Formula, Symmetry, Case, experiment, Functional, Remark, Result
Al2 B6 Fe1, "C2/m, monoclinic", "neutral B monovacancy (site 1 of 3), 27-atom supercell", -, DFT-PBEsol, -, mean radial shift ⟨Δr⟩ of the defect's first neighbours (negative if inward) 0.051 Å; maximum host-atom displacement Δr_max 0.171 Å
Mo1 N2 Ta1, "P-3m1, trigonal", -, -, DFT-r2SCAN, doubtful: it includes the strain energy of another functional's geometry, formation enthalpy -0.79 eV per atom
wurtzite ZnSe, P63mc, "(10-10) surface, 6.9 Å film", ZnSe (F-43m): electron affinity = 4.09 eV (300 K), HSE06@PBE, -, electron affinity χ 3.46 eV
Ga3 Zr1, "I4/mmm, tetragonal", "(100) surface, 5.9-Å-thick slab", -, DFT-r2SCAN, -, workfunction 4.10 eV
Cu1 Mn1 O2, "P-1, triclinic", "Li at the Cu position, 1 in every 8 substituted", -, WC, doubtful: it includes the strain energy of another functional's geometry, substitution energy -2.11 eV
Ge2SbBiS5, P3m1, "sheet, 2 layers", -, rev-vdW-DF2, doubtful, electron affinity χ 5.26 eV
titanium disilicide, "P2₁/m, monoclinic", -, "TiSi2 (C54, Fddd): density = 4.04 g/cm³", DFT-PBEsol, -, a-axis lattice constant 3.517 Å; b 3.556 Å; cell parameter along the c axis 6.901 Å; mass density 4.141 g cm⁻³; average nearest-neighbor distance 2.486 Å; average bond length from Si to its 8 closest atoms 2.576 Å
Ge1 O8 Si2 Ti1, "C2, monoclinic", -, -, r2SCAN+D3(BJ)-ATM, doubtful, electron effective mass m* 5.92 m0
C12 Ge1 Pb2 Si9, "P3m1, trigonal", -, -, GFN1-xTB (tight binding), -, atomic volume 12.1 Å³ per atom
Ir1 O8 Ru2 Ti1, "Cmm2, orthorhombic", "neutral O monovacancy (site 3 of 4), 24-atom supercell", -, DFT (LDA), -, mean radial shift ⟨Δr⟩ of the defect's first neighbours (negative if inward) -0.139 Å; maximum host-atom displacement Δr_max 0.198 Å
C2 Nb1 Si1, "P3m1, trigonal", "(11-20) surface, 4.8-Å-thick slab", -, SevenNet-l3i5 (machine-learned potential), -, specific surface energy 1.65 J/m^2
gadolinium metaborate, "C2/c, monoclinic", -, "b = 8.023 Å (single crystal, single-crystal X-ray diffraction, on the paper's own axes)", DFT-PBEsol, -, a-axis lattice constant 9.643 Å; b 8.010 Å; cell parameter along the c axis 6.210 Å
As1 Be1 Li1, "P4/nmm, tetragonal", "(100) surface, 7.5-Å-thick slab", -, DFT-PBE, -, ionization energy 4.05 eV
B19 WIr, -, "(001) surface, 14.6-Å-thick slab", -, DFT-PBE, -, computed E_gap 0.00 eV
rocksalt lead selenide, -, "(001) surface, 15.2-Å-thick slab", "bulk PbSe (rocksalt, Fm-3m): smallest direct gap = 0.29 eV (300 K)", DFT-PBEsol, -, computed direct band gap 0.592 eV
Ca2 O6 Ru1 Sc1, "R-3, rhombohedral", -, -, DFT-PBE, -, maximum site-projected spin moment 1.954 μB